Experiment gives ZrCo (Pm-3m) a formation enthalpy of -71.6 kJ/mol (298 K, direct synthesis calorimetry). According to BEEF-vdW, B2 ZrCo [Pm-3m] has an E_form of -0.3 eV per atom.
Experimentally, AuI (P42/ncm) has a formation enthalpy of 0 eV/atom (298 K). According to r²SCAN, gold monoiodide (AuI) [P4₂/ncm] has an E_form of -0.1 eV per atom.
According to HSEsol, cadmium tetraphosphide (CdP₄) [P2₁/c] has an E_form of -0.1 eV per atom.
Experimentally, Al2Mn3Si3O12 (Ia-3d) has a formation enthalpy of -5695 kJ/mol (polycrystal). At the PBE0 level, Al₂Mn₃Si₃O₁₂ [Ia3̄d] shows an E_form of -2.7 eV per atom.
According to HSE06+D3, Mn5Si3-type Y₅Si₃ has an E_form of -0.9 eV per atom.
According to GGA-PBE, tetragonal CsAuI3 perovskite [I4/mmm] has an E_form of -0.7 eV per atom.
Experimentally, SiC (F-43m) has a formation enthalpy of -65.3 kJ/mol (β, cubic, 298 K). At the BLYP level, 3C-carborundum shows an E_form of -0.1 eV per atom.
In experiments on CaB4O7 (P21/c), the formation enthalpy is -798.8 kcal/mol, or -2.887 eV/atom (single crystal, 298 K). At the BEEF-vdW, with its ensemble's spread level, CaB4O7 [P21/c] shows an E_form of -2.6 eV per atom.
At the GGA-PBEsol level, cubic perovskite rubidium manganese trifluoride shows an E_form of -2.5 eV per atom.
Experiment gives Fe3P (I-4) a formation enthalpy of -39 kcal/mol (298 K). At the HSEsol level, Fe3P [I-4] shows an E_form of -0.3 eV per atom.
According to GGA-PBEsol, K₃B₆O₁₀Br [R3m] has an E_form of -2.4 eV per atom.
According to r²SCAN, Bi₂SrO₆ [P3̄1m] has an E_form of -1.5 eV per atom.
In experiments on TiB2 (P6/mmm), the formation enthalpy is -324.1 kJ/mol (hexagonal). According to GGA-PBE, AlB2-type titanium diboride has an E_form of -1.1 eV per atom.
According to HSEsol, A15 AuZr₃ has an E_form of -0.4 eV per atom.
In the lab, NiSe2 (Pa-3) shows a formation enthalpy of -109 kJ/mol (give or take 0.044, at 298 K). At the optB88-vdW level, pyrite-type NiSe2 [Pa-3] shows an E_form of -0.3 eV per atom.
At the vdW-DF-cx level, KSbSe₂ [P1̄] shows an E_form of -0.7 eV per atom.
When PrH2 (Fm-3m) is measured, the formation enthalpy is -208 kJ/mol. At the r²SCAN level, praseodymium dihydride (PrH₂) [Fm3̄m] shows an E_form of -0.7 eV per atom.
According to r²SCAN+D4, HfAu3 [Pmmn] has an E_form of -0.5 eV per atom.
Experimentally, ZrAl3 (I4/mmm) has a formation enthalpy of -206.4 kJ/mol (D023 tetragonal (tI16), 298 K, solution calorimetry in liquid Al). According to rev-vdW-DF2, D023 zirconium trialuminide [I4/mmm] has an E_form of -0.5 eV per atom.
At the revTPSS level, iridium triarsenide (IrAs₃) [Im3̄] shows an E_form of -0.4 eV per atom.
According to GGA-PBEsol, beta-pyrochlore Os₂CsO₆ has an E_form of -1.3 eV per atom.
Experiment gives NaFeO2 (Pna21) a formation enthalpy of -698.3 kJ/mol, or -1.809 eV/atom (orthorhombic, 298 K). According to vdW-DF-cx, β-sodium ferrite has an E_form of -1.6 eV per atom.
In the lab, GaN (P63mc) shows a formation enthalpy of -160 kJ/mol, or -0.81 eV/atom (298 K, thermochemical tables). According to vdW-DF2, zinc-blende gallium(III) nitride [F4̄3m] has an E_form of -0.4 eV per atom.
According to B3LYP, double perovskite TaAlCa₂O₆ has an E_form of -3.4 eV per atom.